Simulation summary

formula & space group & theory & cell volume per atom [Å^3/atom] & experiment \\
\hline
Pt3Tl2Sb & P6/mmm & r2SCAN+rVV10 & 21.8 & - \\
ZnGaSnAs$_{3}$ & Cm, #8 & r2SCAN+rVV10 & 24.1 & - \\
PbSb$_{2}$ & P4/nmm, #129 & r2SCAN+rVV10 & 30.6 & - \\
FeMo$_{3}$S$_{4}$ & P-1, #2 & r²SCAN & 17.0 & volume 16.79 Å³/atom (diffraction) \\